{"formula": "C2 Cu1 O6 Tl1", "sg": "R-3, No. 148", "xc": "GGA-PBE", "remark": "doubtful", "largest spin moment on one atom [μB]": 0.353}
{"formula": "N2 O1 Si2", "sg": "Cmc21, No. 36", "xc": "HSE06", "theoretical band gap [eV]": 6.44}
{"formula": "Ag3 In5", "sg": "Amm2, No. 38", "xc": "GGA-PBE", "theoretical band gap [eV]": 0.00}
{"formula": "Ru1 Si1 Zr1", "sg": "P-62m, No. 189", "case": "-1% equibiaxial strain in (0001)", "xc": "GGA-PBE", "lattice constant a [Å]": 6.635, "lattice constant c [Å]": 3.748, "density [g/cm³]": 7.683, "mean distance to the nearest neighbour [Å]": 2.582, "shortest distance from Ru to its first shell of neighbours [Å]": 2.478, "longest distance from Ru to its first shell of neighbours [Å]": 3.053, "observed": "unstrained Ru1 Si1 Zr1 (P-62m): a = 6.684, c = 3.672 Å (diffraction)"}
{"formula": "Sr2GaSbO6", "sg": "Fm-3m", "case": "+2% biaxial strain in the (110) plane", "xc": "PW91", "theoretical smallest direct gap [eV]": 0.759}
{"formula": "Al2 In1 N4 Y1", "sg": "P2/m, No. 10", "xc": "GGA-PBEsol", "formation energy [eV per atom]": -0.97}
{"formula": "MnFePd3Ni3", "sg": "Amm2", "case": "+1.5% biaxial strain in the (001) plane", "xc": "GGA-PBEsol", "volume [Å³ per atom]": 12.7}
{"formula": "tetragonal Ta5Si3", "case": "+1.6% equibiaxial strain in (001)", "xc": "GGA-PBEsol", "lattice constant a [Å]": 6.609, "lattice constant c [Å]": 11.68, "density [g/cm³]": 12.87, "mean distance to the nearest neighbour [Å]": 2.573, "shortest distance from Si to its first shell of neighbours [Å]": 2.436, "longest distance from Si to its first shell of neighbours [Å]": 2.921, "observed": "unstrained Ta5Si3 (I4/mcm): density 13.06 g/cm³ (given as specific gravity); unstrained Ta5Si3 (T1, tetragonal, I4/mcm): a = 9.82 Å"}
{"formula": "ordered Mo0.875W0.125", "sg": "Im-3m, No. 229", "xc": "GGA-PBEsol", "remark": "doubtful", "density of states within about 0.2 eV of the Fermi level [states/eV per atom]": 0.553}
{"formula": "La", "sg": "Im-3m", "xc": "GGA-PBEsol", "density of states within about 0.2 eV of the Fermi level [states/eV per atom]": 2.809, "mean Fermi velocity [10⁵ m/s]": 3.090}
{"formula": "ordered In0.5Ga0.25Al0.25N", "sg": "Pm, No. 6", "case": "-1% [010] uniaxial strain", "xc": "HSE06@PBE", "theoretical smallest direct gap [eV]": 1.696}
{"formula": "MgZnO2", "sg": "R3m", "xc": "r²SCAN", "remark": "doubtful: it includes the strain energy of another functional's geometry", "energy relative to the P3m1 order with 17% unlike pairs [meV/atom]": -6.973}
{"formula": "B8 Cr1 Fe1", "sg": "P2/m, No. 10", "case": "+1.2% equibiaxial strain in (001)", "xc": "LAK", "remark": "doubtful: the average over energy may be far from the value at the Fermi level itself, and can even change the other way", "density of states within about 0.2 eV of the Fermi level [states/eV per atom]": 0.090}
{"formula": "Ag1 Al2 Mn1", "sg": "P4/mmm, No. 123", "xc": "LDA", "density of states within about 0.2 eV of the Fermi level [states/eV per atom]": 0.496, "mean Fermi velocity [10⁵ m/s]": 4.005, "spin polarisation near the Fermi level [%]": -22.60, "largest spin moment on one atom [μB]": 2.066}
{"formula": "Li4CSe6O", "sg": "P31m", "xc": "PBE+D4", "theoretical band gap [eV]": 0.00}
{"formula": "rock-salt HfC", "sg": "Fm-3m", "xc": "AM05", "density of states within about 0.2 eV of the Fermi level [states/eV per atom]": 0.145}
{"formula": "O3 W1", "sg": "Cmcm, No. 63", "case": "+1.2% [001] uniaxial strain", "xc": "GGA-PBE", "electron effective mass [electron masses]": 0.35, "observed": "unstrained O3 W1 (P21/c): electron mass 0.9 m_e (298 K, approximate value)"}
{"formula": "Be5 Pd1", "sg": "F-43m, No. 216", "xc": "PET-OMat-S (machine-learned potential)", "volume [Å³ per atom]": 8.9}
{"formula": "MgTiO3", "sg": "Pm-3m", "xc": "GGA-PBE", "shear modulus (Hill average) [GPa]": 86.06, "Young's modulus (Hill average) [GPa]": 222.8, "elastic constant C11 [GPa]": 333.1, "elastic constant C12 [GPa]": 104.3, "elastic constant C44 [GPa]": 71.04}
{"formula": "Al6 Nb1 Ta2", "sg": "C222, No. 21", "xc": "GGA-PBE", "volume [Å³ per atom]": 16.9}
{"formula": "Br2 Co1", "case": "two-dimensional crystal, +3% equibiaxial in-plane strain", "xc": "GGA-PBE", "electron affinity [eV]": 5.69}
{"formula": "ordered CsGeCl1.5Br1.5", "sg": "P-4m2, No. 115", "case": "at p = 0.5 GPa", "xc": "GGA-PBE", "volume [Å³ per atom]": 32.4}
{"formula": "Be3 Cd1 O4", "sg": "I-42m, No. 121", "xc": "HSE06", "theoretical smallest direct gap [eV]": 4.823}
{"formula": "Al1 B1 In2 N6 Sc2", "sg": "Cm, No. 8", "xc": "LDA", "theoretical smallest direct gap [eV]": 1.420}
{"formula": "Ba1 Hf1 O7 Ti2", "sg": "Imma, No. 74", "xc": "SevenNet-0 (machine-learned potential)", "volume [Å³ per atom]": 12.6}
{"formula": "tetragonal BaTiO3", "sg": "P4mm, No. 99", "xc": "r²SCAN+SOC", "remark": "doubtful", "hole mass (harmonic mean over directions) [m_e]": 1.229}
{"formula": "B2 RuNb", "sg": "Pm-3m, No. 221", "xc": "LDA", "volume [Å³ per atom]": 15.1, "observed": "volume 16.14 Å³/atom (diffraction)"}
{"formula": "C1 N2 Ta3", "sg": "Amm2, No. 38", "xc": "rev-vdW-DF2", "density of states within about 0.4 eV of the Fermi level [states/eV per atom]": 0.231}
{"formula": "Ga1 In1 N1 Sb1", "sg": "P3m1, No. 156", "case": "+2% equibiaxial strain in (0001)", "xc": "GGA-PBEsol", "density of states within about 0.2 eV of the Fermi level [states/eV per atom]": 0.194, "mean in-plane stress, positive in tension [GPa]": 2.550}
{"formula": "Hf2 K1 La1 O6", "sg": "Pmm2, No. 25", "xc": "GGA-PBE", "hole mass (harmonic mean over directions) [m_e]": 1.664}
{"formula": "ZrTe2", "sg": "P-3m1", "xc": "rev-vdW-DF2", "density of states within about 0.2 eV of the Fermi level [states/eV per atom]": 0.330, "mean Fermi velocity [10⁵ m/s]": 5.207}
{"formula": "Ge3Si5", "sg": "Amm2", "xc": "r²SCAN", "remark": "without LO-TO splitting", "highest zone-center phonon [cm⁻¹]": 485}